- monoclinic ordered SnS₀.₅Se₁.₅ (space group P2/m), P-for-S substitution, 1 in 4: optB88-vdW (remark: doubtful: the moment doesn't fit the electron count, so bands are partly filled on this k-mesh) total spin moment per cell 0.881 Bohr magnetons, maximum spin magnetic moment on a single atom 0.222 Bohr magnetons
- trigonal AlGaN₃Sc (space group P3m1), (112̄0) slab, 7.6 Å film: GGA-PBEsol ionization potential (IP) 4.2 eV
- cubic CuTa₃ (space group Pm3̄m), (111) slab, 9.3 Å film: PW91 work function φ 4.3 eV
- SnS2 (space group Fd-3m), (001) surface, 7.8 Å film: GGA-PBE ionization potential (IP) 6.0 eV [experimental value: SnS2 (2H polytype, hexagonal layered, P-3m1): ionisation energy = 6.44 eV (single crystal, (001) face, 300 K, XPS valence band and secondary electron cut-off)]
- cubic CoTi (space group Pm3̄m): GGA-PBE (remark: not the ground state) net magnetic moment μ 0.4 μB per atom
- monoclinic AlAsGa₃N₂P (space group Cm): PET-OMat-S (machine-learned potential) ΔE_f -0.3 eV per atom
- monoclinic ordered Al₀.₅In₀.₅GaO₃ (space group Cm): LDA V/N 11 Å^3/atom
- tetragonal BaS₂Te (space group P4̄2₁m): GGA-PBE directionally averaged hole effective mass (harmonic mean) 1.069 m_0, G_VRH 23.27 GPa, Young's modulus (Voigt–Reuss–Hill average) 56.57 GPa, C11 66.28 GPa, C12 29.87 GPa, C13 13.94 GPa
- tetragonal Ru₂Si₂Y (space group I4/mmm), (100) slab, 4.1 Å film: WC (remark: doubtful: it includes the strain energy of another functional's geometry) surface energy γ 2.4 J m-2
- monoclinic CaCdI₄ (space group P2/m): PBE+D3(BJ) length of lattice vector a 6.901 Å, lattice constant b 4.324 Å, unit-cell parameter c 7.509 Å, density 4.892 g/cm3, average nearest-neighbor distance 3.037 Å, conventional-cell β 90.32 degrees
- rhombohedral ordered Hf₀.₄Zr₀.₂Ti₀.₄N (space group R3m), Ta-for-Zr substitution, 1 in 4: GGA-PBE density of electronic states g(E) within roughly 0.4 eV on either side of the Fermi level 0.334 states/eV per atom
- orthorhombic AlH₃ (space group Pnnm), Ge-for-Al substitution (site 2 of 2), 8.33% Ge: r2SCAN+D3(BJ) computed widest gap in the density of states around E_F 2.068 eV, computed HOMO-LUMO energy gap ΔE_HL 0.000 eV [experimental value: undoped AlH3 (R-3c): optical gap = 3.72 eV (powder, UV-vis diffuse reflectance absorption edge)]
- tetragonal InN₃Sc₂ (space group I4/mmm), (110) slab, 6.7 Å film: LDA average nearest-neighbor distance 2.178 Å, slab thickness d between the centres of the outermost atoms 4.571 Å, closest atom–atom distance 2.145 Å
- cristobalite O₂Si (space group P4₁2₁2), B-for-Si substitution, 25% B: LDA total spin moment per cell 1 Bohr magnetons, maximum spin magnetic moment on a single atom 0.189 Bohr magnetons
- anatase-type O₂Zr (space group I4₁/amd), (001) slab, 10.8 Å film: GGA-PBEsol (remark: doubtful: it includes the strain energy of another functional's geometry) surface energy γ 1.3 J m-2 [experimental value: O2Zr (monoclinic, P21/c): mean surface energy = 2.9 J/m² (surface enthalpy, hydrated surface, averaged over facets, calorimetry on nanoparticles)]
- orthorhombic Br₄CsKPd (space group Pmmm), neutral missing K atom, 28-atom cell: r²SCAN computed widest gap in the density of states around E_F 1.515 eV, computed HOMO-LUMO energy gap ΔE_HL 0.000 eV